{"formula": "2M-S₂W", "sg": "C2/m", "xc": "r2SCAN+D4", "volume [Å^3/atom]": 18.4, "measured": "S2W (R3m): volume = 17.74 Å³/atom (diffraction)"}
{"formula": "Cl₂InO₂Tl", "sg": "P2/c", "xc": "r2SCAN+rVV10", "volume [Å^3/atom]": 20.1}
{"formula": "B₂Ir", "sg": "C2/m", "xc": "r2SCAN+rVV10", "volume [Å^3/atom]": 9.3}
{"formula": "SrAgSn", "sg": "Pnma", "xc": "DFT-PBE", "volume [Å^3/atom]": 27.8}
{"formula": "Bi₂CZr₂", "sg": "P3̄m1", "xc": "DFT (r2SCAN)", "volume [Å^3/atom]": 23.2}
{"formula": "GdNiSb2", "sg": "P4/nmm", "xc": "DFT (r2SCAN)", "volume [Å^3/atom]": 22.6}
{"formula": "Na2ZnF4", "sg": "Pbca", "xc": "DFT (r2SCAN)", "volume [Å^3/atom]": 12.5}
{"formula": "BiKLi₂", "sg": "Fm3̄m", "xc": "HSE06+D3", "volume [Å^3/atom]": 22.0}
{"formula": "CePa₂", "sg": "P6/mmm", "xc": "DFT-PBE", "volume [Å^3/atom]": 25.4}
{"formula": "Ca₄N₁₂P₆S", "sg": "I4̄3m", "xc": "DFT (r2SCAN)", "volume [Å^3/atom]": 14.1}
{"formula": "Pa2NiIn4Te2", "sg": "I-4m2", "xc": "DFT (r2SCAN)", "volume [Å^3/atom]": 25.4}
{"formula": "Ru4AlSi3", "sg": "R3", "xc": "DFT (r2SCAN)", "volume [Å^3/atom]": 13.1}
{"formula": "O₆RhSr₃Y", "sg": "R3̄c", "xc": "DFT (r2SCAN)", "volume [Å^3/atom]": 14.2}
{"formula": "N₄Zr₃", "sg": "P2/c", "xc": "DFT (r2SCAN)", "volume [Å^3/atom]": 13.7, "measured": "N4Zr3 (I-43d): volume = 10.94 Å³/atom (diffraction)"}
{"formula": "ThGeSe", "sg": "P4/nmm", "xc": "r2SCAN+rVV10", "volume [Å^3/atom]": 24.1}
{"formula": "Ba₂Cu₁₂La₅", "sg": "P6/mmm", "xc": "DFT (r2SCAN)", "volume [Å^3/atom]": 23.8}